Calculated properties

Compound; Symmetry; Case; experiment; Theory; Result
rock-salt AgCl; Fm-3m; -; C44 = 6.892 GPa (single crystal, 20 K, ultrasonic); vdW-DF3-opt2; "C33 74.4 GPa; C44 4.7 GPa; C66 4.7 GPa"
chalcopyrite silver indium sulfide; I-42d; -; a = 5.82 Å (chalcopyrite, 300 K); vdW-DF-cx; "lattice constant a 5.842 Å; length of lattice vector c 11.329 Å"
chalcopyrite zinc silicon arsenide; -; -; formation enthalpy = -92.9 kJ/mol, or -0.241 eV/atom; RPBE; formation energy per atom -0.17 eV per atom
rock salt strontium selenide; -; -; static permittivity = 8.5; revPBE+D3; static k value 10.9
ZnSc2S4; Fd-3m; single point on the r2SCAN geometry; band gap = 2.1 eV (spinel); G0W0 from r2SCAN; calculated bandgap energy 2.07 eV
Li2EuGeS4; I-42m; -; band gap = 2.54 eV (tetragonal); HSE06+D3; calculated bandgap energy 2.00 eV
orthorhombic Ni4B3; -; -; a = 11.954, b = 2.982, c = 6.568 Å (diffraction, on the paper's own axes); HSEsol; "lattice constant a 11.741 Å; unit-cell edge length b 2.947 Å; length of lattice vector c 6.446 Å"
delafossite PdCrO2; -; -; -; r2SCAN+U, Reuss's bound, as under hydrostatic pressure; compression modulus 177 GPa